First-principles data

Calculations on ordered Ti0.5Zr0.5C [I4_1/amd, #141] with PET-MAD-S 1.6 (machine-learned potential) yield an average volume per atom of 11.8 Å³/atom.
With PBEsol, we obtain for fluorite-type AuGa2 (+1.2% uniaxial strain along [001]) an average volume per atom of 18.8 Å³/atom. Experiment gives unstrained AuGa2 (Fm-3m) a volume of 18.57 Å³/atom (diffraction).
Calculations on LaZn [Pm-3m, #221] (at 6 GPa) with PBE yield an average volume per atom of 24.4 Å³/atom. Experiment gives LaZn (Pm-3m) at ambient pressure a volume of 26.37 Å³/atom (diffraction).
Calculations on CuInSe2 [R-3m] with PET-OMAD-S (machine-learned potential) yield an average volume per atom of 26.0 Å³/atom. In the lab, CuInSe2 (I-42d) shows a volume of 24.29 Å³/atom (diffraction).
With MACE-MPA-0 (machine-learned potential), we obtain for hcp La [P63/mmc] (at 2 GPa) an average volume per atom of 34.7 Å³/atom. Experimentally, La (Fm-3m) at ambient pressure has a volume of 37.13 Å³/atom (diffraction).
Calculations on wurtzite cadmium telluride [P6_3mc, #186] with SCAN yield an average volume per atom of 34.6 Å³/atom. In experiments on CdTe (F-43m), the volume is 34.01 Å³/atom (diffraction).
With PBEsol, we obtain for Cs2SiF6 [Fm-3m] an average volume per atom of 19.1 Å³/atom. Experimentally, it has a volume of 19.52 Å³/atom (diffraction).
With revPBE, we obtain for B3 aluminum arsenide (+0.8% uniaxial strain along [001]) an average volume per atom of 23.9 Å³/atom. Experiment gives unstrained AlAs (F-43m) a volume of 22.67 Å³/atom (diffraction).
With PBEsol, we obtain for cubic rhenium trioxide (at 5 GPa) an average volume per atom of 13.1 Å³/atom. Measurements on ReO3 (Pm-3m) at ambient pressure find a volume of 13.02 Å³/atom (diffraction).
Calculations on Ti2CS [P63/mmc] with PBEsol yield an average volume per atom of 12.1 Å³/atom. In experiments on it, the volume is 12.49 Å³/atom (diffraction).
With EAM (force field), we obtain for AgAl [I4_1/amd, #141] an average volume per atom of 16.8 Å³/atom. In experiments on AgAl (R-3m), the volume is 17.18 Å³/atom (diffraction).
With PET-OMAD-S (machine-learned potential), we obtain for HInO2 [Pmn2_1, #31] an average volume per atom of 9.9 Å³/atom. Measurements on it find a volume of 9.80 Å³/atom (diffraction).
Calculations on cristobalite-type boron phosphate (at 4 GPa) with PBEsol yield an average volume per atom of 10.0 Å³/atom. Experimentally, BPO4 (I-4) at ambient pressure has a volume of 10.38 Å³/atom (diffraction).
Calculations on WIrGe2 [Fm-3m, #225] with PET-MAD-S 1.6 (machine-learned potential) yield an average volume per atom of 14.5 Å³/atom.
With PBEsol, we obtain for GaAl2P3 [I-4m2, #119] (-0.8% uniaxial strain along [001]) an average volume per atom of 20.3 Å³/atom.
With PBE, we obtain for pyrite iron(II) disulfide [Pa-3, #205] an average volume per atom of 13.1 Å³/atom. As measured, FeS2 (Pa-3) has a volume of 13.25 Å³/atom (diffraction).